Simulation summary

According to DFT-PBE, P substituting for Ge (site 2 of 6) in Sn2Ge3Si3 (P1) (1 in 12) (remark: doubtful: it includes the strain energy of another functional's geometry) has a substitution energy of 0.31 eV.
At the DFT-r2SCAN level, orthorhombic Sc6AlIn3N10 (Amm2) shows a theoretical band gap of 0.79 eV.
At the MACE-MPA-0 (machine-learned potential) level, cubic AlAg3 (Pm-3m) shows an energy of formation of -0.05 eV per atom.
According to DFT-PBE, the (100) face of monoclinic magnesium metasilicate (MgSiO3) (C2/m) (15.5 Å thick film) has an ionization potential of 6.50 eV.
At the DFT-PBE level, monoclinic ordered Ge0.25Si0.75 (C2/m) shows a theoretical widest gap near the Fermi level of 0.543 eV and a theoretical gap between filled and empty levels of 0.543 eV.
At the r2SCAN+rVV10 level, monoclinic Te5Se(100) (C2) (5.9 Å thick film) (remark: doubtful: the cell's symmetry or starting geometry may have kept it from a lower structure) shows an electron affinity of 5.39 eV.
According to DFT-PBEsol, tetragonal ordered W0.5Mo0.5B(100) (I-4m2) (7.8 Å thick film) has a surface energy of 4.03 J/m².
At the DFT-PBE level, Ta4NbC5 (C2/m) shows a bulk modulus of 319 GPa.
At the PET-OMat-S+D3(BJ) (machine-learned potential) level, neutral Hf_Sn in trigonal HfSnSe4 (P-3m1) (24-atom supercell, elemental reference states) shows a defect formation energy of -2.43 eV.
At the DFT-PBE level, tetragonal Ga3AsSb2(100) (I-4m2) (8.5 Å thick film) shows an ionization potential of 4.55 eV.
At the DFT (LDA) level, an ultrathin sheet of rhombohedral Sb2SeTe2 (R-3m) (1-layer-thick film) (remark: doubtful) shows an ionization potential of 5.11 eV.
At the DFT-PBEsol level, the (11-20) surface of Hg5SSe2Te2 (R3m) (6.6 Å film) shows an ionization potential of 5.16 eV.
According to HSE06@PBE, an ultrathin sheet of monoclinic In4Te2SeS (Cm) (1-layer-thick film) has a theoretical smallest direct gap of 1.622 eV.
At the DFT (LDA) level, the (100) surface of In4GaAs2Bi3 (I-4m2) (6.9 Å film) (remark: doubtful) shows a density of states within about 0.2 eV of the Fermi level of 0.146 states/eV per atom.
At the DFT-PBE level, hexagonal RbTiPBr2(11-20) (P-6m2) (6.3 Å thick film) shows an ionization potential of 4.40 eV.
According to r2SCAN+D3(BJ), monoclinic HfSnS4 (P2/m) has a highest zone-centre vibration of the computed cell of 339.2 cm⁻¹ and an energy of mixing from HfS2 and SnS2 in the P-3m1 structure of 59.96 meV/atom.
According to DFT-PBEsol, rhombohedral silver tantalate (AgTaO3) (R-3c) has a mean electronic relative permittivity of 7.007 and a long-wavelength refractive index (mean over directions) of 2.647.
According to DFT-r2SCAN, cubic diruthenium phosphide (Ru2P) (Fm-3m) has a lattice constant a of 5.512 Å, a density of 9.244 g/cm³, a mean distance to the nearest neighbour of 2.387 Å and a shortest distance between two atoms of 2.387 Å. Experiment gives Ru2P (Pnma) a density of 9.855 g/cm³ (x-ray).
At the DFT-PBEsol level, tetragonal WAs(110) (I4_1md) (4.7 Å thick film) shows a work function of 4.75 eV.
According to DFT-r2SCAN, the (0001) surface of Co3Ga (P63/mmc) (8.1 Å film) has a work function of 4.87 eV.
According to rVV10, an ultrathin sheet of orthorhombic antimony triselenide (number of layers: 2) has an ionization potential of 5.24 eV. As measured, Sb2Se3 (orthorhombic, Pbnm setting, Pnma) has an ionisation energy of 5.13 eV ((100) face, XPS valence band edge and secondary electron cut-off).
At the DFT-PBE level, the (100) surface of NbVO5 (Pmn21) (7.4 Å film) shows an ionization potential of 6.97 eV.
According to PET-OMat-S (machine-learned potential), orthorhombic NbWTe4 (Pmn2_1) has an energy of formation of -0.26 eV per atom.
According to EAM (force field), the (110) surface of CoPd2Ni (Pmm2) (6.4 Å film) has a surface energy of 1.59 J/m².
At the rVV10 level, neutral Ge_Bi (site 2 of 2) in trigonal GeBi4Te7 (P-3m1) (36-atom supercell, elemental reference states) (remark: doubtful: it includes the strain energy of another functional's geometry) shows a defect formation energy of 0.55 eV.
At the PBE+D3(BJ) level, LiTi3S6 (P-3m1) shows a density of states within about 0.4 eV of the Fermi level of 0.353 states/eV per atom.
At the revPBE+D3(BJ) level, the (100) surface of orthorhombic ZnGeN2 (Pna21) (13.6 Å film) (remark: doubtful: it includes the strain energy of another functional's geometry) shows a surface energy of 2.16 J/m².
At the DFT-PBEsol level, K2NiF4-type rubidium tetrachlorocadmate shows a hole mass (harmonic mean over directions) of 0.689 m_e.
According to HSE06@PBE, an ultrathin sheet of rhombohedral tungsten disulphide (1-layer-thick film) has a theoretical smallest direct gap of 2.351 eV. As measured, bulk WS2 (3R, R3m) has a smallest direct gap of 2.06 eV (77 K, A exciton transition energy, exciton binding not added).
According to DFT-PBE, a neutral C vacancy (6-fold site) in rhombohedral Al4C3 (R-3m) (49-atom cell) has a largest spin moment on one atom of 0.058 μB.
According to DFT (LDA), hexagonal Ta5NbN6 (P-62m) has a density of states within about 0.4 eV of the Fermi level of 0.112 states/eV per atom.
According to DFT-PBE, In_Ga (next to 6 Ga, 2 Hf and 4 Ti) in tetragonal ordered Hf0.5Ti0.5Ga2 (I-4m2) (1 of 16 replaced) (remark: doubtful: it includes the strain energy of another functional's geometry) has a substitution energy of 0.72 eV.